We ran PBEsol on monoclinic Ba2SnPbO6 (C2/m, monoclinic) (-2% uniaxial deformation along [100]) and found that its volume per atom is 14.7 Å^3/atom. When orthorhombic Na2AgCl3 (Immm, orthorhombic) (-1% (001) biaxial strain) is calculated with PBEsol, the volume per atom is 21.1 Å^3/atom. When tetragonal LaFe2C2 (I4/mmm, tetragonal) is calculated with LDA, the volume per atom is 11.9 Å^3/atom. When K3RbSn2As4 (Cm) is calculated with PBEsol, the volume per atom is 33.9 Å^3/atom. Experiment gives Fe3Se4 (C2/m) a volume of 17.70 Å³/atom (diffraction). We ran r2SCAN on Fe3Se4 (Fd-3m) (remark: not the ground state; doubtful) and found that its volume per atom is 20.3 Å^3/atom. When orthorhombic Al6As5Sb (C222, orthorhombic) is calculated with GFN1-xTB (tight binding), the volume per atom is 22.3 Å^3/atom. Measurements on MnV2O6 (C2/m) find a volume of 11.39 Å³/atom (diffraction). We ran r2SCAN on monoclinic MnV2O6 and found that its volume per atom is 11.2 Å^3/atom. We ran WC on monoclinic ordered In0.5Ga0.5P0.25Sb0.25As0.5 (Pm, monoclinic) and found that its volume per atom is 26.6 Å^3/atom. We ran PBEsol on Ti2Au (I4/mmm) and found that its volume per atom is 16.5 Å^3/atom. We ran PET-OMat-S (machine-learned potential) on orthorhombic CsCoS2 (Immm, orthorhombic) (remark: doubtful: it relaxed to a cell whose proportions differ from the given one's by over 8%) and found that its volume per atom is 28.8 Å^3/atom. We ran PET-OMAD-S (machine-learned potential) on rhombohedral ordered Mg0.8Zn0.2O (R-3m, rhombohedral) (-1.6% (0001) biaxial strain) and found that its volume per atom is 9.2 Å^3/atom. When monoclinic Gd3Cu2AgO6 (C2/m, monoclinic) is calculated with MACE-MPA-0 (machine-learned potential), the volume per atom is 16.8 Å^3/atom.